* Al$_2$YTiO$_6$ (space group P$\bar{3}$m1, No. 164): SevenNet-l3i5 (machine-learned potential) volume per atom 11.0 Å3/atom
* elpasolite dipotassium sodium hexafluoroaluminate, -0.75% biaxial strain in the (111) plane: DFT-LDA volume per atom 12.2 Å3/atom [lab value: unstrained K2NaAlF6 (Fm-3m): volume 13.36 Å³/atom (diffraction)]
* Cu$_2$NiPt (space group Pmm2, No. 25): DFT (PBE) volume per atom 12.7 Å3/atom
* Ta$_5$Ti$_3$C$_4$ (space group P3m1, No. 156), -2% biaxial strain in the (0001) plane: DFT (PBE) volume per atom 13.2 Å3/atom
* CsRbMn2F8 (space group P4/nmm): PBE+U volume per atom 16.6 Å3/atom
* In2Ag4Cl5Br (space group P3m1), +1% biaxial strain in the (10-10) plane: DFT (PBE) volume per atom 32.6 Å3/atom
* WZrK$_2$O$_6$ (space group P4/mmm, No. 123), -0.8% biaxial strain in the (100) plane: DFT (PBE) volume per atom 13.3 Å3/atom
* skutterudite Os$_4$LaP$_{12}$: PET-MAD-S 1.6 (machine-learned potential) volume per atom 15.7 Å3/atom
* ZnMg$_3$O$_4$ (space group P3m1, No. 156), -3% biaxial strain in the (11-20) plane: PET-OMAD-S (machine-learned potential) volume per atom 11.6 Å3/atom
* LiF (space group Fm-3m), +0.8% uniaxial strain along [001]: DFT-LDA volume per atom 7.5 Å3/atom [lab value: unstrained LiF (Fm-3m): volume 8.17 Å³/atom (diffraction)]
* CaF2-type nickel disilicide: DFT (PBE) volume per atom 13.6 Å3/atom [lab value: volume 13.17 Å³/atom (diffraction)]
* Al$_6$CuIr (space group P$\bar{6}$m2, No. 187): RPBE volume per atom 15.9 Å3/atom